PBE run on Pt2 Sn1 Te6, two-dimensional crystal finished: ionization energy = 4.72 eV
PBEsol run on K1 La1 O6 Ru2 in Amm2, +1.5% (001) biaxial strain finished: volume per atom = 12.2 Å³/atom
LAK run on Cr1 N3 Nb1 V1 in P6̄2m (remark: doubtful: it includes the strain energy of another functional's geometry) finished: total-energy difference E − E(ordered P6̄) = 5.804 meV atom⁻¹
GFN1-xTB (tight binding) run on ordered In₀.₂₅Ga₀.₇₅N in Amm2 finished: volume per atom = 13.9 Å³/atom
PBEsol run on C1 Hf1 N1 V1 in I4̄m2, in the TiHfCN lattice finished: electronic DOS in a window of about ±0.2 eV centered on the Fermi energy = 0.457 states/eV per atom
HSE06@PBE run on ordered Mg₀.₅Cd₀.₅F₂ in Cmmm, -0.5% (001) biaxial strain finished: calculated minimum vertical band gap = 6.542 eV
PBE run on ZnTe in F-43m, +3% uniaxial strain along [110], other dimensions held finished: energy relative to the unstrained structure = 5.728 meV atom⁻¹, σ_uniaxial (tensile > 0) = 2.141 GPa
WC run on Si2 Ta1 Ti1 in Cmmm, in the HfTiSi₂ lattice (remark: doubtful) finished: electronic DOS in a window of about ±0.2 eV centered on the Fermi energy = 0.590 states/eV per atom
PBE run on Ge2 Ni1 Si2 Zr1 in C2 finished: electronic DOS in a window of about ±0.2 eV centered on the Fermi energy = 0.527 states/eV per atom
PBEsol run on Ag1 Pt1 Ru2 in P3m1, -3% (0001) biaxial strain (remark: doubtful) finished: energy relative to the unstrained structure = 49.78 meV atom⁻¹
PBEsol run on Ru2PtNiGe4 in Pm, -2% uniaxial strain along [100] finished: maximum first-shell Pt–neighbour separation r_max = 3.243 Å, mean transverse normal strain = 0.909 %
PET-OMat-S (machine-learned potential) run on Co1 Si2 Ta1 Zr1 in I4̄m2 finished: frequency of the lowest Γ-point optical mode (negative values denote imaginary frequencies) = 95.59 cm-1
PET-OMat-S+D3(BJ) (machine-learned potential) run on ordered InTe₀.₅Se₀.₂₅S₀.₂₅ in P3m1 finished: C44 = 7.93 GPa
PBE run on Nb1 Se3 Ta1 in P2₁/m, +1.5% [010] uniaxial strain finished: a-axis length = 6.630 Å, unit-cell edge length b = 3.485 Å, lattice constant c = 9.226 Å, theoretical density = 8.210 g/cm^3, mean nearest-neighbor separation = 2.586 Å, shortest bond length from Ta to its first coordination sphere = 2.531 Å
revTPSS run on Ni1 Pd1 Pt2 in Pmmm finished: calculated band gap Eg = 0.00 eV
PBE run on L10 FeNi finished: magnetization M = 1.61 Bohr magnetons per atom; vs expt.: FeNi (alloy, Fm-3m): saturation moment per atom 1.64 μB (magnetic induction)
MACE-MPA-0 (machine-learned potential) run on Pt2 Sc1 Ti1 in Amm2 finished: frequency of the lowest Γ-point optical mode (negative values denote imaginary frequencies) = 73.53 cm-1
PET-OMat-S (machine-learned potential) run on PbHfH6 in R-3m finished: C11 = 155.5 GPa, C12 = 75.26 GPa, C13 = 45.44 GPa, C33 = 64.93 GPa, C44 = -20.94 GPa
PBEsol run on ZrSiO4 in P63mc finished: volume per atom = 23.3 Å³/atom; vs expt.: ZrSiO4 (I41/amd): volume 10.90 Å³/atom (diffraction)
PBEsol run on C2 Ta1 Zr1 in P4/nmm (remark: doubtful) finished: electronic DOS in a window of about ±0.2 eV centered on the Fermi energy = 0.246 states/eV per atom
PET-MAD-S 1.6 (machine-learned potential) run on Pb2MgWO6 in Fm-3m finished: volume per atom = 12.6 Å³/atom; vs expt.: Pb2MgWO6 (Pnma): volume 12.90 Å³/atom (diffraction)
GFN1-xTB (tight binding) run on zinc-blende cuprous chloride, -2% [001] uniaxial strain finished: energy relative to the unstrained structure = 0.531 meV atom⁻¹, σ_uniaxial (tensile > 0) = -0.400 GPa
LDA run on Cs2 F6 Ni1 Tl1 in Fm3̄m finished: electronic DOS in a window of about ±0.2 eV centered on the Fermi energy = 0.229 states/eV per atom, DOS spin polarization near EF = 99.97 %, largest single-site spin moment (m_max) = 0.914 μ_B
r2SCAN run on ordered Mg₀.₅Zn₀.₅Sc₂O₄ in F4̄3m, +1.2% [001] uniaxial strain finished: directionally averaged hole effective mass (harmonic mean) = 1.133 m_0, energy relative to the unstrained structure = 0.807 meV atom⁻¹, σ_uniaxial (tensile > 0) = 1.969 GPa
PBE+D3(BJ) run on Au1 Bi1 Br6 Cs2 in P4/mmm (remark: doubtful) finished: electronic DOS in a window of about ±0.2 eV centered on the Fermi energy = 0.149 states/eV per atom
SevenNet-l3i5 (machine-learned potential) run on ordered Cd₂Sn₀.₅Si₀.₅O₄ in F4̄3m finished: K0 = 132 GPa
HSE06 run on Ag3 Br1 Cl2 in P6̄m2 finished: calculated band gap Eg = 2.06 eV
r2SCAN run on tausonite (strontium titanium oxide), -1% (001) biaxial strain (remark: doubtful) finished: directionally averaged hole effective mass (harmonic mean) = 1.188 m_0
PBEsol run on C1 N1 Ta2 in Imm2, Imm2 configuration, 75% heteroatomic pairs finished: a-axis length = 2.972 Å, unit-cell edge length b = 11.42 Å, lattice constant c = 5.152 Å, theoretical density = 14.73 g/cm^3, mean nearest-neighbor separation = 2.215 Å
B3LYP run on titania in P6₂22 finished: calculated band gap Eg = 5.21 eV; vs expt.: TiO2 (anatase, I41/amd): band gap 3.2 eV (bulk value)
LDA run on rhombohedral potassium niobium oxide, (0001) biaxial strain, ε∥ = +2%, ε⊥ = 0 (remark: doubtful) finished: directionally averaged hole effective mass (harmonic mean) = 1.610 m_0
PBE run on Se4 Sn1 W1 in P2/m finished: electronic DOS in a window of about ±0.2 eV centered on the Fermi energy = 0.367 states/eV per atom